DFT results

We ran DFT-PBE on TiSiO<sub>4</sub> (R-3m, No. 166) and found that its volume is 20.6 Å³ per atom.

We ran DFT-PBEsol on rubidium palladium selenide (Rb<sub>2</sub>Pd<sub>3</sub>Se<sub>4</sub>) (Fddd, No. 70) and found that its lattice constant a is 6.346 Å, its lattice constant b is 11.07 Å, its lattice constant c is 26.94 Å, its density is 5.656 g/cm³ and its mean distance to the nearest neighbour is 2.707 Å. Experiment gives it a = 11.076 Å (Guinier X-ray powder diffraction, on the paper's own axes).

When a 2D sheet of SnGeBi<sub>4</sub>Te<sub>8</sub> is calculated with GLLB-SC, the hole mass (harmonic mean over directions) is 0.468 m_e.

We ran DFT-PBEsol on a sheet of WMoS4 and found that its energy of formation is -0.95 eV per atom.

When barium sodium sulfide (BaNa<sub>2</sub>S<sub>2</sub>) (P-3m1, No. 164) is calculated with PBE+D3(BJ), the energy of formation is -1.62 eV per atom.

When vanadium molybdenum chromium nitride (VMo<sub>2</sub>CrN<sub>4</sub>) (P-6m2, No. 187) is calculated with MACE-MPA-0 (machine-learned potential), the volume is 9.3 Å³ per atom.

When TaSi<sub>3</sub>C<sub>2</sub>Ge<sub>2</sub> (Cm, No. 8) is calculated with LAK (remark: doubtful: it includes the strain energy of another functional's geometry), the energy of formation is 0.19 eV per atom.

We ran PET-MAD-S 1.6 (machine-learned potential) on tungsten molybdenum oxide (W<sub>3</sub>MoO<sub>12</sub>) (Amm2, No. 38) (-2% uniaxial strain along [100]) and found that its energy relative to the unstrained cell is 3.574 meV/atom and its uniaxial stress, positive in tension is -4.162 GPa.

We ran DFT-PBEsol on manganese zirconium titanium oxide (Mn<sub>2</sub>ZrTiO<sub>6</sub>) (R3, No. 146) and found that its largest spin moment on one atom is 4.328 μB.

When tantalum tungsten molybdenum nitride (TaWMo<sub>2</sub>N<sub>4</sub>) (Pmm2, No. 25) is calculated with DFT-r2SCAN, the density is 12.30 g/cm³, the mean distance to the nearest neighbour is 2.171 Å, the lattice constant a is 2.889 Å, the lattice constant b is 5.726 Å, the lattice constant c is 4.998 Å and the mean distance from the N site to its 6 nearest neighbours is 2.197 Å.

We ran DFT-r2SCAN on AlB2N2P (P3m1) (remark: doubtful) and found that its hole mass (harmonic mean over directions) is 0.366 m_e.

We ran PET-OMAD-S (machine-learned potential) on ZrVW intermetallic (Imma, No. 74) (+1.2% biaxial strain in the (010) plane) and found that its volume is 17.2 Å³ per atom.

We ran B3LYP on calcium cadmium phosphide (CaCd<sub>2</sub>P<sub>2</sub>) (P-3m1, No. 164) and found that its computed band gap is 2.19 eV. In the lab, it shows a band gap of 1.58 eV (powder, photoluminescence).

When hcp Sc (+1.5% biaxial strain in the (10-10) plane) is calculated with MACE-MPA-0 (machine-learned potential), the volume is 24.8 Å³ per atom. Experiment gives unstrained Sc (P63/mmc) a volume of 24.81 Å³/atom (diffraction).

We ran DFT-PBE on strontium hafnium zirconium oxide (Sr<sub>2</sub>HfZrO<sub>6</sub>) (I4/m, No. 87) (-3% biaxial strain in the (110) plane, other dimensions held) and found that its energy relative to the unstrained cell is 34.62 meV/atom and its mean in-plane stress, positive in tension is -13.94 GPa.

We ran PET-MAD-S 1.6 (machine-learned potential) on Zr2CSi (Pmm2) (remark: without LO-TO splitting) and found that its top optical phonon is 402 cm⁻¹.

We ran DFT-PBE on AgAl<sub>3</sub> intermetallic (Cmmm, No. 65) (+0.8% uniaxial strain along [010]) and found that its volume is 16.9 Å³ per atom.

We ran DFT (LDA) on h-BN (P6<sub>3</sub>/mmc, No. 194) (-4.5% biaxial strain in the (0001) plane) and found that its mean electron mass is 0.51 electron masses.

We ran revPBE on RuNiAl<sub>2</sub> intermetallic (P4/mmm, No. 123) and found that its density of states within about 0.2 eV of the Fermi level is 0.345 states/eV per atom and its mean Fermi velocity is 5.341 10⁵ m/s.

We ran PET-MAD-S 1.6 (machine-learned potential) on Hg<sub>3</sub>NF<sub>3</sub> (Pm-3m, No. 221) and found that its shear modulus (Hill average) is 20.05 GPa, its Young's modulus (Hill average) is 56.18 GPa, its elastic constant C11 is 134.1 GPa, its elastic constant C12 is 75.09 GPa and its elastic constant C44 is 15.40 GPa.

We ran DFT-PBEsol on CoZnSiO<sub>4</sub> (Imma, No. 74) (-2% biaxial strain in the (100) plane) and found that its lattice constant a is 5.705 Å, its lattice constant b is 5.644 Å, its lattice constant c is 8.246 Å, its density is 5.413 g/cm³, its mean distance to the nearest neighbour is 1.840 Å and its shortest distance from Co to its first shell of neighbours is 1.920 Å.

When hafnium cobalt nickel silicide (Hf<sub>3</sub>CoNiSi<sub>3</sub>) (Amm2, No. 38) is calculated with DFT-PBE, the volume is 15.3 Å³ per atom.

When C (Fd-3m, No. 227) is calculated with MS2, the volume is 5.6 Å³ per atom. In the lab, it shows a volume of 5.67 Å³/atom (303 K, diffraction).

We ran DFT-r2SCAN on lead hafnium titanium oxide (Pb<sub>2</sub>HfTiO<sub>6</sub>) (I4mm, No. 107) (-1% biaxial strain in the (100) plane) and found that its volume is 13.1 Å³ per atom.